Calculated properties

Compound, Symmetry, System, Functional, Remark, Formation energy from the elements [eV per atom], experimental value
W3Cu, P2/m, -, PBE, -, 0.3, -
Pb3SnO, Pm-3m, -, MACE-MPA-0 (machine-learned potential), -, -0.4, -
SnSiO3, Cm, -, PBE+D3(BJ), -, -1.9, -
SmMn16Co12, I-43m, -, PBE, -, 0.1, -
copper indium telluride, -, free-standing 2D crystal, PBE, -, -0.1, -
cubic K2SnCl6, Fm-3m, -, PBE, -, -1.5, "formation enthalpy = -1518 kJ/mol (single crystal, 298 K)"
CrNaTeS4, P2/m, -, r²SCAN, doubtful: it includes the strain energy of another functional's geometry, -0.7, -
SnHg2Se2Te, Imm2, -, PET-MAD-S 1.6 (machine-learned potential), -, -0.2, -
Zn2CdSTe2, Cm, -, optB88-vdW, doubtful: it includes the strain energy of another functional's geometry, -0.5, -
Ga2B2N3P, P3m1, -, PBE+D3(BJ), -, -0.1, -
Gd4Ti3O12, R-3, -, PBE+U, -, -3.7, -
MgZnSe2, P3m1, -, PBE, -, -1.0, -
Pb2HfTiO6, Pmm2, -, PW91, doubtful: it includes the strain energy of another functional's geometry, -2.4, -
wurtzite indium nitride, -, -, PBE, -, 0.1, formation enthalpy = -17 kJ/mol
Ta3Zr3C4, P3m1, -, optB88-vdW, doubtful: it includes the strain energy of another functional's geometry, -0.6, -
germanium selenide, -, free-standing 2D crystal, PET-OMat-S (machine-learned potential), -, -0.2, -
Cr4Cs2O7, Cm, -, PBE+U, -, -1.9, -
AuYAs2, P4/nmm, -, SevenNet-0 (machine-learned potential), -, -0.7, -
BaPd2Bi2, P4/mmm, -, MS2, doubtful: it includes the strain energy of another functional's geometry, -0.5, -
gallium antimonide, P4/nmm, -, r²SCAN, doubtful: it includes the strain energy of another functional's geometry, 0.3, GaSb (F-43m): formation enthalpy = -41.9 kJ/mol
ZrWGe4, P2, -, optB88-vdW, doubtful: it includes the strain energy of another functional's geometry, -0.1, -
CuAu-ordered InGaP2, P-4m2, -, PBE, -, -0.3, -
BiSeS, C2/m, -, r²SCAN, doubtful: it includes the strain energy of another functional's geometry, -0.3, -
Fe2Ni2Co, I4/mmm, -, MACE-MPA-0 (machine-learned potential), -, 0.0, -
α-cristobalite silica, P41212, -, PBE+rVV10L, doubtful: it includes the strain energy of another functional's geometry, -2.8, "formation enthalpy = -907.8 kJ/mol (alpha cristobalite, 298 K)"
In3CuNi, P3m1, -, PBEsol, doubtful: it includes the strain energy of another functional's geometry, -0.1, -
Ga2PbSnP2As2, Cm, -, PBEsol, -, 0.0, -
Sr2FeNbO6, P4/mmm, -, r²SCAN, -, -2.9, -
CSi9, R3m, -, PBEsol, -, 0.2, -
TaHf7Si8, Pmmm, -, r²SCAN, -, -0.4, -
Ga4Cu4V5, I4/m, -, PBE, -, 0.0, -
M'-YTaO4, P2/c, started as P2/c, PBE, doubtful: it includes the strain energy of another functional's geometry, -3.3, "formation enthalpy = -2067 kJ/mol, or -3.571 eV/atom (M' monoclinic, powder, 298 K, oxide melt solution calorimetry with literature oxide enthalpies)"